In experiments on BaZrO3 (cubic perovskite, Pm-3m) at ambient pressure, the highest zone-centre phonon is 520 cm⁻¹ (ceramic, IR spectroscopy). DFT (LDA) gives cubic perovskite barium zirconium oxide (pressure: 4.5 GPa) (remark: without LO-TO splitting) a top optical phonon of 558 cm-1.